First-principles data

| formula | space group | case | method | remark | result | experiment |
|---|---|---|---|---|---|---|
| Mg₂CuO₃ | No. 71 | - | WC | - | density of states within about 0.2 eV of the Fermi energy 0.532 states/eV per atom; spin polarization ratio near the Fermi energy -53.61 %; highest spin moment of any atom 0.460 μB | - |
| Zr2PdPtGeSi | Pmm2 | - | GGA-PBEsol | - | atomic volume 18.9 Å3/atom | - |
| NbMo₂WS₈ | No. 187 | - | PBE+D3(BJ) | doubtful | density of states within about 0.4 eV of the Fermi energy 0.188 states/eV per atom | - |
| Si₂P₂O | No. 36 | biaxial ε_∥ = +1%, (001) plane | GGA-PBE | - | longest O bond length in the first coordination shell 1.686 Å; relative change in the (001) interplanar spacing -0.168 % | - |
| Zn₂ZrSiO₆ | No. 146 | - | GGA-PBEsol | - | formation energy per atom -2.42 eV atom⁻¹ | - |
| ordered CuAl₀.₅Ga₀.₅O₂ | No. 162 | - | HSE | - | theoretical band gap 2.98 eV | CuAl0.5Ga0.5O2 (alloy, R-3m): band gap = 2.84 eV (optical absorption) |
| HfTi₃AlN₃ | No. 164 | uniaxially strained by +1% along [0001], zero transverse strain | GGA-PBE | - | energy difference ΔE with respect to the unstrained lattice 1.257 meV per atom; uniaxial normal stress (compression negative) 3.308 GPa | - |
| TiTaC₂ | No. 166 | - | SevenNet-0 (machine-learned potential) | - | atomic volume 10.7 Å3/atom | - |
| PdTe2 | P-3m1 | - | GGA-PBEsol | - | density of states within about 0.2 eV of the Fermi energy 0.479 states/eV per atom; average band velocity magnitude at E_F 6.689 10⁵ m/s; orientationally averaged unscreened plasma frequency 5.706 eV; c-axis Drude plasma frequency 5.377 eV; ρ × λ (directional average) 12.90 10⁻¹⁶ Ω m²; in-plane ρλ product 12.59 10⁻¹⁶ Ω m² | plasma energy = 4.5 eV (in the basal plane, 10 K, infrared reflectivity) |
| Co₂AgCu | No. 187 | - | PET-OMat-S (machine-learned potential) | - | lowest zone-centre optic mode frequency (negative when imaginary) 60.51 cm⁻¹ | - |
| SnGe2Te3 | Cm | - | GGA-PBE | - | average electron effective mass 0.38 m₀ | - |
| ordered In₀.₅Al₀.₅P₀.₅As₀.₅ | No. 25 | biaxial ε_∥ = +2.4%, (001) plane | GGA-PBE | - | longest P bond length in the first coordination shell 2.598 Å; relative change in the (001) interplanar spacing -2.510 % | - |
| MnPtNi₂ | No. 47 | - | DFT-LDA | - | density of states within about 0.2 eV of the Fermi energy 1.408 states/eV per atom; average band velocity magnitude at E_F 2.116 10⁵ m/s; spin polarization ratio near the Fermi energy -7.43 %; highest spin moment of any atom 3.306 μB | - |
| VTaNbC3 | C2/m | C2/m order with 67% unlike pairs | r²SCAN | - | atomic volume 10.5 Å3/atom | - |
| monoclinic zirconium dioxide | - | - | PET-OMat-S (machine-learned potential) | without LO-TO splitting | ω_max(Γ) 719 cm⁻¹ | highest zone-centre phonon = 757 cm⁻¹ (monoclinic, highest Raman-active mode, Raman spectroscopy) |
| pyrite-type palladium diselenide | - | - | GGA-PBEsol | - | density of states within about 0.4 eV of the Fermi energy 0.555 states/eV per atom | - |
| SiSeI₂ | No. 12 | - | rev-vdW-DF2 | - | atomic volume 31.3 Å3/atom | - |
| BiInMn₂O₆ | No. 146 | - | PBE+U | - | net magnetization 0.80 μB/atom | - |
| γ-tungsten(VI) oxide | - | uniaxially strained by -1% along [100] | GGA-PBE | - | lattice parameter along the a axis 7.655 Å; lattice constant b 7.573 Å; cell parameter along the c axis 7.867 Å; ρ 6.753 g/cm³; average nearest-neighbour interatomic distance 1.811 Å; d_min(O–first shell) 1.784 Å | WO3 (monoclinic, P21/c): a = 7.297, b = 7.528, c = 7.68 Å (powder, P21/n setting, XRD Rietveld refinement, on the paper's own axes); unstrained WO3 (P21/c): density = 7.16 g/cm³ |
| PbSnZnTe3 | P3m1 | - | GGA-PBEsol | doubtful: it includes the strain energy of another functional's geometry | formation energy per atom -0.23 eV atom⁻¹ | - |
| CsCrAs₂O₇ | No. 2 | - | r²SCAN | - | net magnetization 0.27 μB/atom | - |
| CuAu-I ordered InGaAs2 | P-4m2 | - | GGA-PBEsol | - | lowest zone-centre optic mode frequency (negative when imaginary) 57.61 cm⁻¹ | - |
| LaSn₂Ge₂ | No. 164 | - | GGA-PBE | - | formation energy per atom -0.27 eV atom⁻¹ | - |
| As₂S₂Te | No. 109 | - | rev-vdW-DF2 | - | atomic volume 25.7 Å3/atom | - |
| lithium tetraiodoaluminate | - | sheet, in the LiFeI₄ lattice | DFT-LDA | - | ionization potential (IP) 5.93 eV | - |
| lead metaantimonate | No. 166 | - | GGA-PBE | - | lattice parameter along the a axis 10.58 Å; cell parameter along the c axis 11.28 Å; ρ 7.472 g/cm³; average nearest-neighbour interatomic distance 2.066 Å; d_min(Pb–first shell) 2.422 Å; longest Pb bond length in the first coordination shell 2.846 Å | - |
| K₂HgSnCl₆ | No. 123 | - | DFT-LDA | - | density of states within about 0.2 eV of the Fermi energy 0.074 states/eV per atom | - |
| ZrCo3B2 | P6/mmm | on the lattice of GdCo3B2 | AM05 | - | net magnetization 0.00 μB/atom | - |
| barium hafnium sulfide | No. 194 | - | PET-OMat-S (machine-learned potential) | - | lowest zone-centre optic mode frequency (negative when imaginary) -80.97 cm⁻¹ | - |
| SiSeCl2 | C2/m | - | rev-vdW-DF2 | - | formation energy per atom -0.30 eV atom⁻¹ | - |
| Zr₂TiSe₆ | No. 164 | - | GGA-PBE | - | density of states within about 0.2 eV of the Fermi energy 0.469 states/eV per atom | - |
| SrLuGaO4 | I4mm | - | HSE06@PBE | - | theoretical band gap 5.09 eV | - |